Computed values

orthorhombic Cr2B3 (Cmcm), +2.4% shear strain between [100] and [001] / PBEsol+DMFT / largest lasting magnetic moment of any d shell in the paramagnetic regime 0.392 μB / maximum instantaneous local moment of a d shell 1.926 μB / quasiparticle mass enhancement 1.329
Ba2P2O7 (C2/m) / PBEsol / calculated Eg^dir 5.046 eV
Nb2WCo4Ag (Pmmm), -1.5% uniaxial strain along [100] / OFR2 / density of electronic states g(E) within roughly 0.2 eV on either side of the Fermi level 0.910 states/eV per atom
triclinic C5H6N2O5 (P-1), -2.4% biaxial strain in the (001) plane / r2SCAN+rVV10 / direction-averaged hole mass mh (harmonic mean) 2.237 m0
rhombohedral YAl3O6 (R-3) / LAK / me* 0.49 m0
triclinic C12H12N2Te2 (P-1), at 2 GPa / HSE06+D3 / calculated band gap 2.0 eV
orthorhombic chlorine (Cmce), at 1.5 GPa / rev-vdW-DF2 / average volume per atom 23 A^3/atom; vs experimental value: Cl (Cmce) at ambient pressure: volume = 28.86 Å³/atom (113 K, diffraction)
C4H8I4Sn (P-421c), +1.5% biaxial strain in the (110) plane, other dimensions held / HSE06+D3 / calculated band gap 4.2 eV
orthorhombic FeCoNi2 (Pmmm) / SevenNet-l3i5 (machine-learned potential) / bulk modulus 194 GPa
orthorhombic BaIr2Ga5 (Immm), +1.5% shear strain between [001] and [100] / vdW-DF-C09 / density of electronic states g(E) within roughly 0.2 eV on either side of the Fermi level 0.417 states/eV per atom
monoclinic PbH4 (C2/c), at 2 GPa / rev-vdW-DF2 / me* 0.59 m0
rhombohedral CaAu4Sb2 (R-3m) / r2SCAN / average volume per atom 23 A^3/atom
tetragonal La2Ir3CuIn4 (P-4m2) / PBEsol / ΔHf -0.3 eV per atom
B5Al3PSb7 (Pmm2) / vdW-DF2 / density of electronic states g(E) within roughly 0.4 eV on either side of the Fermi level 0.069 states/eV per atom
rock-salt ScSb (Fm-3m) / vdW-DF2 / elastic stiffness constant C44 27.46 GPa / polycrystalline Poisson's ratio ν (Hill average) 0.246 / polycrystalline P-wave velocity 4.557 km s⁻¹ / polycrystalline transverse sound velocity 2.646 km s⁻¹ / Debye characteristic temperature from elastic data 289.0 K
hexagonal NbPtAl (P-62m) / PBEsol / density of electronic states g(E) within roughly 0.2 eV on either side of the Fermi level 0.700 states/eV per atom
tetragonal CuAlSiTe4 (I-4), -1% biaxial strain in the (001) plane / r2SCAN / average volume per atom 29 A^3/atom
orthorhombic Cr3Au5 (Cmmm), at 6 GPa / LDA (remark: not the ground state) / net spin moment 1.4 μB per atom
TiHfTaSe6 (P3m1) / r2SCAN (remark: doubtful: it includes the strain energy of another functional's geometry) / ΔHf -1.2 eV per atom
trigonal Ag2InGaS4 (P-3m1) / r2SCAN / average volume per atom 22 A^3/atom
tetragonal Zr4AuCu (I422) / SevenNet-l3i5 (machine-learned potential) / elastic stiffness constant C11 141.5 GPa / elastic stiffness constant C12 109.0 GPa / elastic stiffness constant C13 88.77 GPa / elastic stiffness constant C33 134.7 GPa / elastic stiffness constant C44 25.28 GPa
EuNi4Sb2 (R-3m) / PBEsol / calculated band gap 0.0 eV
rhombohedral CsRhSe2 (R-3m) / WC / calculated Eg^dir 0.899 eV
ZnLa5S8 (I-4) / BLYP / density of electronic states g(E) within roughly 0.4 eV on either side of the Fermi level 0.244 states/eV per atom
monoclinic silica (P21/c), -2.25% biaxial strain in the (100) plane / r2SCAN / me* 0.56 m0; vs experimental value: SiO2 (amorphous): electron mass = 0.5 m_e (film, tunnelling effective mass, thermally grown thin oxide, Fowler-Nordheim tunnelling)
PbFCl-type CaFCl, +2.4% biaxial strain in the (001) plane / HSE06 / lattice constant a 3.977 Å / unit-cell parameter c 6.682 Å / calculated density 2.971 g/cc / average distance from each atom to its closest neighbor 2.583 Å / shortest Cl–X distance (X in the first shell) 3.005 Å / longest Cl bond length in the first coordination shell 3.403 Å; vs experimental value: unstrained CaFCl (P4/nmm): a = 3.894, c = 6.818 Å (diffraction)
orthorhombic HfV2Ta6C6 (Immm) / OFR2 / calculated band gap 0.0 eV
rhombohedral Al7Sb5As2 (R3m) / r2SCAN0 / calculated Eg^dir 2.041 eV
orthorhombic VRe (Imma) / HSE03 / average volume per atom 14 A^3/atom
CsScS2 (P63/mmc), on the lattice of CsTmS2 / PBEsol+SOC / calculated Eg^dir 2.286 eV
hexagonal InB2N3 (P63/m), at 1 GPa / r2SCAN / me* 0.30 m0
orthorhombic Sc2CoAs (Amm2) / r2SCAN / lattice constant a 3.885 Å / b-axis length 3.595 Å / unit-cell parameter c 9.921 Å / calculated density 5.364 g/cc / average distance from each atom to its closest neighbor 2.594 Å / shortest As–X distance (X in the first shell) 2.486 Å